Simulation summary

DFT-r2SCAN run on Si5C4Ge in Cm, neutral H interstitial, 30-atom cell finished: density of states within about 0.4 eV of the Fermi level = 0.048 states/eV per atom
DFT-HSE06 run on ε-InSe finished: theoretical band gap = 1.0 eV; vs lab value: band gap = 1.31 eV (4 K, near-band-edge photoluminescence peak)
DFT-PBE run on L12 Pt3Mn, neutral Va_{Pt} defect, 32-atom cell finished: mean outward shift of the defect site's first shell of neighbours = -0.050 Å, largest shift of a host atom = 0.064 Å
DFT-PBE run on tetragonal Na3AsSe4(100) surface in P-421c, 11.1 Å film finished: mean distance to the nearest neighbour = 2.598 Å, distance between the film's outermost nuclei = 10.42 Å, shortest distance between two atoms = 2.334 Å
DFT-PBEsol run on rhombohedral SnZnAsSb(11-20) surface in R3m, 6.4 Å film finished: mean distance to the nearest neighbour = 2.547 Å, distance between the film's outermost nuclei = 4.935 Å, shortest distance between two atoms = 2.417 Å
DFT-r2SCAN run on δ-TiCu in P4/mmm, neutral Ti-on-Cu antisite, 32-atom cell finished: mean outward shift of the defect site's first shell of neighbours = 0.055 Å, largest shift of a host atom = 0.056 Å
DFT-r2SCAN run on trigonal MoSSe in P-3m1, two-dimensional structure, 2 layers finished: electron affinity = 4.6 eV
DFT-PBEsol run on AgInSSe in R3m finished: lattice constant a = 3.848 Å, lattice constant c = 19.07 Å, density = 6.800 g/cm³, mean distance to the nearest neighbour = 2.706 Å, shortest distance between two atoms = 2.675 Å
DFT-PBEsol run on wurtzite ZnTe in P63mc, Bi substituting for Te, 1 in 18 finished: substitution energy = 1.9 eV
DFT-PBEsol run on monoclinic Nb3Ta3C2N4 in Cm, neutral Va_{N} defect (site 3 of 4), 36-atom cell finished: mean outward shift of the defect site's first shell of neighbours = 0.004 Å, largest shift of a host atom = 0.048 Å
AM05 run on orthorhombic Sn2Cu3Mn3 in Amm2 finished: density of states within about 0.4 eV of the Fermi level = 0.745 states/eV per atom, spin polarisation near the Fermi level = -19.04 %, largest spin moment on one atom = 2.798 μB
EAM (force field) run on Fe8Co4NiPd3 in Pmm2 finished: volume = 12 Å³/atom
DFT-PBE run on Nb2CN in Imm2, (100) surface, 7.5 Å film finished: mean distance to the nearest neighbour = 2.140 Å, distance between the film's outermost nuclei = 5.797 Å, shortest distance between two atoms = 2.019 Å
DFT-PBE run on hexagonal NbC in P63/mmc finished: density of states within about 0.4 eV of the Fermi level = 0.487 states/eV per atom
PET-OMat-S (machine-learned potential) run on cubic K4Br3Cl in Im-3m finished: volume = 32 Å³/atom
DFT-PBE run on PtCu in P-6m2, (11-20) surface, 4.1 Å film finished: surface energy = 1.9 J/m2